rhombohedral ordered Ge0.1Si0.9 [R3m] by HSEsol → calculated largest gap near EF 1.062 eV, calculated HOMO-LUMO energy gap ΔEHL 1.062 eV
Cd2SeTe [R3m], I substituting for Te, under -1.2% of biaxial strain in the (0001) plane ({111} on the underlying cubic axes), 1 in 7 by DFT (PBE) → a 4.479 Å, c 22.69 Å, doped-site bond distance d_avg, averaged over the 4 nearest neighbours 3.059 Å, ΔV_atom/V_atom 1.258 %
CdZnCl4 [C2/m], sheet, 2 layers by PBEsol+D3(BJ) → CBM depth below vacuum 4.05 eV
rhombohedral Al4CuPt [R-3m], neutral vacancy on the Al sublattice (4-fold site), supercell of 24 atoms by r2SCAN meta-GGA → average DOS within approximately ±0.4 eV of the Fermi level 0.312 states/eV per atom
LiAgTaNbTe6 [Cm] by revPBE → average DOS within approximately ±0.4 eV of the Fermi level 0.251 states/eV per atom
orthorhombic MnW(010) surface [Cmm2], t_film = 6.4 Å by DFT (PBEsol) → calculated E_gap 0.00 eV
monoclinic Al2As3Ga4P2Sb [Cm] by DFT-LDA (remark: doubtful: it includes the strain energy of another functional's geometry) → formation energy referenced to the Cm phases of Ga6P2As3Sb and Al6P2As3Sb 5.728 meV atom⁻¹
Sr [Fm-3m] by DFT (PBE) → calculated E_gap 0.00 eV; vs experiment: band gap 0 eV (a metal, no gap)
hexagonal MoN [P63/mmc], neutral vacancy on the N sublattice, in the nitrogen-rich limit, using a cell of 32 atoms by DFT (PBE) → defect formation energy 1.30 eV
2H-CSi(10-10) surface, film thickness: 5.3 Å, termination: H by rev-vdW-DF2 → valence band maximum below the vacuum level 5.24 eV
ZrTi3O8 [Cmmm] by DFT (PBE) → calculated E_gap 2.05 eV
PtCu2 [P21/m], (010) surface, 6.8 Å film by r2SCAN meta-GGA → WF 4.58 eV
tetragonal IrO4Ti [P-421m], neutral vacancy on the Ir sublattice, supercell of 24 atoms by vdW-DF-cx → average DOS within approximately ±0.4 eV of the Fermi level 0.475 states/eV per atom
anticotunnite Na2S(001) surface, t_film = 4.2 Å by PET-OMat-S (machine-learned potential) → γ_surf 0.29 J m-2
orthorhombic Ge2HfPt(100) surface [Pmn21], t_film = 3.9 Å by DFT (PBE) → γ_surf 1.12 J m-2
tetragonal GeMoSi [I4mm] by DFT (PBEsol) → average DOS within approximately ±0.2 eV of the Fermi level 0.126 states/eV per atom
α-Co(0001) surface [P63/mmc], t_film = 13.9 Å by DFT (PBEsol) → net spin moment 1.58 μB per atom
Au4In4SnSb3 [Amm2] by DFT (PBEsol) → volume 24.5 Å^3/atom
orthorhombic HfMoSi(001) surface [Pnma], t_film = 4.1 Å by DFT (PBEsol) → average nearest-neighbor distance 2.569 Å, vertical distance between the film's topmost and bottommost nuclei 2.401 Å, shortest nearest-neighbor distance 2.487 Å
monoclinic Ba2MnO3 [C2/c], substitutional Ga on the Mn site, 1/4 substitution by DFT (PBE) (remark: not the ground state) → net spin magnetization integrated over the cell 14 μ_B, largest on-site spin moment 3.643 μ_B
hexagonal S2Te2TiW [P-6m2], substitutional Cl on the Te site, x_Cl = 25% by r2SCAN+rVV10 → average DOS within approximately ±0.4 eV of the Fermi level 0.327 states/eV per atom, spin polarization near the Fermi level -15.08 %, net spin magnetization integrated over the cell 1.856 μ_B, largest on-site spin moment 0.797 μ_B
CdS, (11-20) film, ~8 Å thick, outermost S replaced by Te by DFT (PBEsol) → average nearest-neighbor distance 2.560 Å, vertical height h between the lowest and highest atoms 7.316 Å, distance from a substituent to the closest unsubstituted atom of the slab 2.730 Å
cubic Sr2NiWO6 [Fm-3m] by PET-OMat-S (machine-learned potential) → volume 12.8 Å^3/atom; vs experiment: Sr2NiWO6 (I4/m): volume 12.22 Å³/atom (diffraction)
trigonal ordered GaP0.5Sb0.5(11-20) surface [P3m1], t_film = 6.1 Å by r2SCAN meta-GGA → CBM depth below vacuum 4.66 eV